TASK gives cubic Cs2AgBiBr6 (cesium silver bismuth bromide) (space group Fm-3m) a hole mass (harmonic mean over directions) of 0.395 m_e.

PET-MAD-S 1.6 (machine-learned potential) gives hexagonal Ga2 Pd1 Pt1 Ti2 (space group P-6m2) a lowest optical phonon at the zone centre (negative if imaginary) of 74.72 cm⁻¹.

r2SCAN predicts that trigonal C2 Si1 Ti1 (space group P3m1) (pressurized to 12 GPa) has a volume of 11 Å³/atom.

rev-vdW-DF2 predicts that rhombohedral Hg1 Mg1 O2 (space group R-3m) (-1.2% [0001] uniaxial strain) has a volume of 13 Å³/atom.

DSH gives trigonal Ca2 O3 Sr1 (space group P-3m1) (pressurized to 3 GPa) a computed band gap of 6.7 eV.

HSE06 predicts that hexagonal Al1 Cu1 Zr1 (space group P63/mmc) has a density of states within about 0.2 eV of the Fermi level of 0.565 states/eV per atom.

HSE06 gives tetragonal Ag1 Ga1 Se4 Zn2 (space group I-42m) (+2.4% [110] uniaxial strain) a computed smallest direct gap of 1.724 eV, an energy relative to the unstrained cell of 2.802 meV/atom and a uniaxial stress, positive in tension of 1.546 GPa.

r2SCAN predicts that tetragonal Co4 Rh1 (space group I4/m) ((001) biaxial strain, ε∥ = +2%, ε⊥ = 0) has a computed band gap of 0.0 eV.

PBEsol+D3 predicts that CdZn2SSe2 (space group I-4m2) has a volume of 23 Å³/atom.

HSE06 predicts that orthorhombic I5 In1 Na4 (space group Immm) (keeping the Na4AgI5 lattice) has a lowest optical phonon at the zone centre (negative if imaginary) of 24.69 cm⁻¹.

vdW-DF-C09 predicts that tetragonal Ca1 Sb1 Sr1 (space group I4/mmm) (pressurized to 2 GPa) has a volume of 32 Å³/atom.

HSE06 gives Ag2MgSiTe4 (space group I-42m) a volume of 31 Å³/atom.

r²SCAN+rVV10 gives monoclinic Cd2 Ir1 Sr1 (space group Cm) a volume of 25 Å³/atom.

PET-MAD-S 1.6+D3(BJ) (machine-learned potential) predicts that CsRb2LuI6 (space group R3) has an elastic constant C44 of 4.09 GPa, a Poisson's ratio (Hill average) of 0.377, a longitudinal speed of sound in a polycrystal of 1.830 km/s, a transverse speed of sound in a polycrystal of 0.813 km/s and an elastic Debye temperature of 73.87 K.

WC gives Pt5Au (space group P4/mmm) a computed band gap of 0.0 eV.

PBEsol gives monoclinic Al3 C1 N2 Ti6 (space group Cm) a volume of 13 Å³/atom.

r2SCAN predicts that cubic Ti1 W3 (space group Pm-3n) has a Poisson's ratio (Hill average) of 0.325, a longitudinal speed of sound in a polycrystal of 5.046 km/s, a transverse speed of sound in a polycrystal of 2.568 km/s and an elastic Debye temperature of 338.9 K.

LDA gives tetragonal Ir5 Ni1 (space group P4/mmm) a density of states within about 0.4 eV of the Fermi level of 1.121 states/eV per atom.

r2SCAN predicts that orthorhombic Al2 Ta3 Zr1 (space group Fmm2) has a density of 10.65 g/cm³, a mean distance to the nearest neighbour of 2.698 Å, a lattice constant a of 5.179 Å, a lattice constant b of 9.181 Å, a lattice constant c of 9.027 Å and a mean distance from the Al site to its 10 nearest neighbours of 2.725 Å.

HSE06 predicts that FeGe2 (space group I4/mcm) (at 6 GPa) (remark: doubtful; without LO-TO splitting) has a top optical phonon of 321 cm-1.

PBEsol predicts that Nb4Ru3Al (space group P4/mmm) has a volume of 16 Å³/atom.

MACE-MPA-0 (machine-learned potential) predicts that hexagonal RhAs (rhodium monoarsenide) (space group P63/mmc) (keeping the RhSb lattice) (remark: without LO-TO splitting) has a top optical phonon of 143 cm-1.

r2SCAN predicts that PbHg2ZnTe4 (space group R3m) has a volume of 36 Å³/atom.

PBEsol predicts that hexagonal Al3 Pd1 Sc3 Si2 (space group P-62m) (remark: without LO-TO splitting) has a top optical phonon of 372 cm-1.

In experiments on Sc2Si2O7 (C2/m), the volume is 11.47 Å³/atom (diffraction). rigid-ion Morse (force field) gives thortveitite (scandium disilicate) (space group C2/m) a volume of 12 Å³/atom.

PET-OMat-S (machine-learned potential) predicts that MoCdInF6 (space group P312) has a volume of 19 Å³/atom.

r2SCAN gives trigonal Ni1 O6 Sr1 Te1 (space group P312) ((0001) biaxial strain, ε∥ = +3.6%, ε⊥ = 0) an energy relative to the unstrained cell of 33.56 meV/atom and a mean in-plane stress, positive in tension of 10.50 GPa.

SevenNet-0 (machine-learned potential) gives orthorhombic O6 Pd1 Pt2 Sr1 (space group Cmmm) a volume of 13 Å³/atom.

MEAM (force field) predicts that D022 VPt3 (space group I4/mmm) (+2% equibiaxial strain in (100)) has a lowest optical phonon at the zone centre (negative if imaginary) of 121.8 cm⁻¹.

HSE06 predicts that tetragonal Ag1 Al2 Cu1 (space group I-4m2) (keeping the AgCuZn2 lattice) has a density of states within about 0.2 eV of the Fermi level of 0.286 states/eV per atom and a mean Fermi velocity of 10.47 10⁵ m/s.

r2SCAN gives trigonal Ba2 Ni3 (space group P-3m1) a volume of 28 Å³/atom.

OFR2 gives monoclinic Ba1 O3 Pd1 (space group C2/m) a volume of 15 Å³/atom.